Calculated properties

We ran PW91 on tetragonal Cd₄TeSe₂S (space group P4̄2m, No. 111) and found that its calculated lowest direct bandgap is 0.514 eV.
We ran PBE on trigonal Bi₄Mg₄SrBa (space group P3̄m1, No. 164) and found that its a-axis length is 4.886 Å, its length of lattice vector c is 16.36 Å, its density is 5.684 g cm⁻³, its average nearest-neighbour interatomic distance is 3.089 Å, its minimum first-shell distance around Ba is 3.591 Å and its maximum first-shell Ba–neighbour separation r_max is 3.591 Å.
We ran PET-OMat-S (machine-learned potential) on Li3PS4 (space group I-42m) and found that its average volume per atom is 20 Å³ per atom.
When hexagonal vanadium carbide (space group P6₃/mmc, No. 194) (atoms initially in the NiAs-type arrangement) is calculated with PET-MAD-S 1.6 (machine-learned potential), the average volume per atom is 9 Å³ per atom. As measured, VC (Fm-3m) has a volume of 9.14 Å³/atom (diffraction).
We ran PBE on hexagonal Hg₂SSe (space group P6₃mc, No. 186) and found that its min. optical phonon freq. at Γ (imag. as negative) is 18.21 cm⁻¹.
When orthorhombic thorium diselenide (space group Pnma, No. 62) is calculated with SevenNet-0 (machine-learned potential), the min. optical phonon freq. at Γ (imag. as negative) is 34.62 cm⁻¹.
We ran LDA on orthorhombic copper metasilicate (space group Pmn2₁, No. 31) (under 0.5 GPa pressure) and found that its average volume per atom is 11 Å³ per atom. As measured, CuSiO3 (R-3) at ambient pressure has a volume of 15.50 Å³/atom (diffraction).
We ran PET-OMAD-S+D3(BJ) (machine-learned potential) on Al2NP (space group P3m1) (at 5 GPa) (remark: without LO-TO splitting) and found that its top zone-centre optical mode is 752 cm⁻¹.
When orthorhombic NbAgK₂S₄ (space group Fddd, No. 70) is calculated with r2SCAN, the density is 3.027 g cm⁻³, the average nearest-neighbour interatomic distance is 2.589 Å, the a-axis length is 5.917 Å, the cell parameter along the b axis is 13.29 Å, the length of lattice vector c is 22.73 Å and the ⟨d⟩ from the Nb site to its 4 NNs is 2.292 Å. Experimentally, it has a = 5.913, b = 13.201, c = 22.645 Å (diffraction, on the paper's own axes).
When delta-Ni₂Al₃ (space group P3̄m1, No. 164) (+1.6% axial strain in the [0001] direction) is calculated with r2SCAN, the average DOS within approximately ±0.2 eV of the Fermi level is 0.246 states/eV per atom.
When trigonal GaAlNAs (space group P3m1, No. 156) is calculated with r2SCAN, the average DOS within approximately ±0.2 eV of the Fermi level is 0.114 states/eV per atom.
We ran PET-MAD-S 1.6 (machine-learned potential) on tetragonal MgCaNCl (space group I4̄m2, No. 119) and found that its min. optical phonon freq. at Γ (imag. as negative) is -213.2 cm⁻¹.
When monoclinic SnGe₇Si₄ (space group Cm, No. 8) is calculated with PBE, the minimum first-shell distance around Si is 2.371 Å and the maximum first-shell Si–neighbour separation r_max is 2.556 Å.
When rock salt vanadium nitride is calculated with PBE, the average volume per atom is 9 Å³ per atom. As measured, it has a volume of 8.77 Å³/atom (diffraction).
We ran PBE on monoclinic PtWTa₂Si₄ (space group Pm, No. 6) (+0.75% axial strain in the [010] direction) and found that its average DOS within approximately ±0.2 eV of the Fermi level is 0.587 states/eV per atom, its E_strain is 0.206 meV/atom and its uniaxial normal stress (compression negative) is 0.473 GPa.
We ran LAK on Sr2TiRuO6 (space group I4/m) (-1.6% biaxial strain in the (001) plane) and found that its net magnetic moment μ is 0.2 μB per atom.